Within PBEsol+D3, C18H12N2S2 [C2] (remark: doubtful: it includes the strain energy of another functional's geometry) is found to have a formation energy of 0.08 eV per atom.
Within r²SCAN+D3(BJ), ZrSn2Te6 [P-3m1] is found to have a Voigt–Reuss–Hill shear modulus of 13.92 GPa, an isotropic Young's modulus in the Voigt–Reuss–Hill (VRH) scheme of 35.54 GPa, an elastic stiffness c11 of 73.88 GPa, an elastic stiffness c12 of 23.51 GPa, an elastic stiffness c13 of 13.77 GPa and an elastic stiffness c33 of 25.31 GPa.
AlSnV₆ [R3̄, #148] was studied in r2SCAN, where its lattice parameter a equals 6.876 Å, its c lattice constant equals 8.414 Å, its calculated density equals 6.525 g/cm3 and its mean nearest-neighbour distance equals 2.396 Å.
Within r²SCAN+D3(BJ), ordered CdSe₀.₂Te₀.₈ [I4̄, #82] (+6.75% shear strain between [110] and [001]) is found to have a computed energy band gap of 0.91 eV. In the lab, unstrained CdSe0.2Te0.8 (alloy, F-43m) shows a band gap of 1.43 eV (photoluminescence).
CoFePt [P6₃/mmc, #194] (at 6 GPa) was studied in PBEsol, where its relative volume variation equals -2.335 %.
Within r2SCAN, CoNi₄ [I4/m, #87] is found to have a lowest zone-centre optic mode frequency (negative when imaginary) of 201.8 cm⁻¹.
C₄H₉Cl₂F₃O₃PTeSb [P2₁/c, #14] was studied in rVV10, where its formation energy equals -0.68 eV per atom.
Within LDA, GaPt₄Sc₅ [P4/mmm, #123] (remark: doubtful) is found to have a N(E) within ~0.2 eV of E_F of 0.610 states/eV per atom.
Within PET-OMAD-S (machine-learned potential), Ga4N3P [R3m] (at 6 GPa) is found to have an average volume per atom of 12.7 Å^3/atom.
Al2B2P3As [P3m1] was studied in PET-OMAD-S (machine-learned potential), where its average volume per atom equals 16.1 Å^3/atom.
Within AM05, Ti2Ni4SnGa [P4/mmm] is found to have a formation energy of -0.40 eV per atom.
Nb₂O₉Pb₃Zr [Cm, #8] was studied in LAK, where its N(E) within ~0.4 eV of E_F equals 0.314 states/eV per atom.
AlCo₂Fe [P4/mmm, #123] (on the lattice of FeCo2Sn) was studied in PBEsol, where its N(E) within ~0.2 eV of E_F equals 0.444 states/eV per atom, its average v_F equals 3.354 10⁵ m/s, its DOS spin polarization near E_F equals -2.14 %, its largest local magnetic moment (spin contribution) equals 2.834 μ_B, its E_MCA (positive: easy axis, negative: easy plane) equals -0.036 meV/atom and its volumetric magnetocrystalline anisotropy K_mc (positive for easy axis, negative for easy plane) equals -0.447 MJ/m³. Experiment gives CoFe0.5Al0.5 (Pm-3m) an ordered moment of 2.68 μB (film, 10 nm, for Fe, 300 K, XMCD sum rules).
Within M06-SX, Hf₃PtSe₈ [P3̄m1, #164] is found to have a computed energy band gap of 1.02 eV.
GeBi2Te4 [R-3m] (R-3m order with 40% unlike pairs) was studied in r²SCAN+rVV10, where its average volume per atom equals 32.6 Å^3/atom. In the lab, GeBi2Te4 (R-3m) shows a volume of 29.61 Å³/atom (diffraction).
Within PET-OMAD-S (machine-learned potential), Cu₂GaPd₄Y [R3̄m, #166] is found to have an average volume per atom of 15.0 Å^3/atom.
Within HSE06+D3(BJ), sodium hexachloropalladate [R3̄, #148] is found to have a computed energy band gap of 2.62 eV.
MgOs₂Ta [P4/mmm, #123] was studied in PBEsol, where its computed energy band gap equals 0.00 eV.
Within r2SCAN, B₆Ba₂CaO₁₂ [R3̄, #148] is found to have an average volume per atom of 12.5 Å^3/atom. In experiments on it, the volume is 12.48 Å³/atom (diffraction).
Within PBEsol+D3, MgHgTe2 [Pmn21] (-1.5% uniaxial strain along [010]) is found to have a hole effective mass (harmonic mean over directions) of 0.436 mₑ.
Ge₂Hf₂Pd₄Si₂Zr [Immm, #71] (on the lattice of Hf2ZrNi4Ge2Si2) was studied in PET-OMat-S (machine-learned potential), where its Voigt–Reuss–Hill shear modulus equals 107.1 GPa, its isotropic Young's modulus in the Voigt–Reuss–Hill (VRH) scheme equals 285.8 GPa, its VRH Poisson's ratio equals 0.334, its longitudinal sound velocity v_l (polycrystalline) equals 6.202 km/s, its v_t (polycrystal) equals 3.098 km/s and its Θ_D (elastic) equals 423.9 K.
Within HSE06+D3, C₆H₃Cl₃ [C2/c, #15] is found to have a lattice parameter a of 9.570 Å, a unit-cell parameter b of 11.29 Å, a c lattice constant of 7.228 Å, a calculated density of 1.648 g/cm3, a mean nearest-neighbour distance of 1.315 Å and a conventional unit cell angle β of 110.6 °.
Within PBEsol, Ta5W4 [P-3m1] is found to have a N(E) within ~0.2 eV of E_F of 0.794 states/eV per atom.
molybdenum(IV) telluride [P2₁/m, #11] (at 0.5 GPa) was studied in r²SCAN+D3(BJ), where its longest Te–X distance (X = first-shell neighbor) equals 2.818 Å and its relative volume variation equals -1.673 %.
Within PBEsol, Se₂TeZn₃ [I4̄m2, #119] is found to have an average volume per atom of 24.2 Å^3/atom.
Within r2SCAN, lithium niobate-type magnesium metatitanate (-1% biaxial strain in the (0001) plane) (remark: doubtful) is found to have an effective mass of electrons of 1.89 mₑ.
Si₂Sn [Pmna, #53] (+3% uniaxial strain along [010]) was studied in GFN1-xTB (tight binding), where its strain energy per atom equals 5.182 meV/atom and its tension-positive uniaxial stress equals 1.838 GPa.
Within PET-OMat-S (machine-learned potential), Mn4Co3Ni [P4/mmm] is found to have a formation energy of -0.06 eV per atom.
NiPRh [P4/nmm, #129] was studied in r2SCAN, where its elastic stiffness c33 equals 450.6 GPa, its elastic stiffness c44 equals 85.94 GPa, its VRH Poisson's ratio equals 0.334, its longitudinal sound velocity v_l (polycrystalline) equals 6.301 km/s, its v_t (polycrystal) equals 3.148 km/s and its Θ_D (elastic) equals 461.2 K.
AsNb₃P₃Ta [Cm, #8] was studied in PBEsol, where its formation energy equals -0.99 eV per atom.
SrPd2CdAl [I-4m2] was studied in PET-OMat-S (machine-learned potential), where its Voigt–Reuss–Hill shear modulus equals 15.38 GPa, its isotropic Young's modulus in the Voigt–Reuss–Hill (VRH) scheme equals 42.84 GPa, its elastic stiffness c11 equals 78.38 GPa, its elastic stiffness c12 equals 53.74 GPa, its elastic stiffness c13 equals 62.33 GPa and its elastic stiffness c33 equals 94.19 GPa.
Ga₂Ni₃Pd₃ [Pmmm, #47] was studied in MACE-MPA-0 (machine-learned potential), where its B_0 equals 156 GPa.